Calculations on GaAlMg3Se6 [R3m] (under uniaxial strain of +3% in the [1-100] direction, other dimensions fixed) with HISS+SOC yield a computed band gap of 0.59 eV.

Calculations on LaCsSe2 [P-3m1] with MS0 yield a computed band gap of 2.77 eV.

With HSE06, we obtain for SrMgO2 [P4/mmm] a computed band gap of 3.43 eV.

Calculations on AlScN2 [C2/m] (uniaxially strained by +1% along [100]) with HSE06 yield a computed band gap of 1.87 eV.

Calculations on ZnLiNaS2 [P3m1] with GW (G0W0@PBE) yield a computed band gap of 3.47 eV. Experiment gives ZnLiNaS2 (alloy, P-3m1) a band gap of 3.41 eV (UV-Vis transmission).

With HSE06, we obtain for Sn2BaTl2Te4 [C2/m] a computed band gap of 0.71 eV.

With HISS+SOC, we obtain for In4Ni [Pm-3m] a computed band gap of 0.00 eV.

Calculations on MgRh2In [Fm-3m] with HSEsol yield a computed band gap of 0.00 eV.

Calculations on Bi2Sr2O2S3 [C2/m] with DD-r2SCANH+SOC yield a computed band gap of 1.92 eV.

With HSE06, we obtain for Ag3KCs2C6 [C2/m] a computed band gap of 3.46 eV.

With PBEsol, we obtain for In2AgLa [R3m] a computed band gap of 0.00 eV.

With r2SCAN, we obtain for LiNa3Cs2AsP [Pm] a computed band gap of 0.77 eV.

With HSE06+D3(BJ), we obtain for LuAt3 [Cmcm] a computed band gap of 2.66 eV.

Calculations on InZn2AgSe4 [I-42m] with AM05 yield a computed band gap of 0.53 eV.

With M06, we obtain for GeBi4Te7 [P-3m1] (-3% biaxial strain in the (0001) plane) a computed band gap of 1.62 eV. Experimentally, unstrained GeBi4Te7 (P-3m1) has a band gap of 0.22 eV (0 K).

With HSE06+D3(BJ), we obtain for AuHfCl6 [P-1] a computed band gap of 0.00 eV.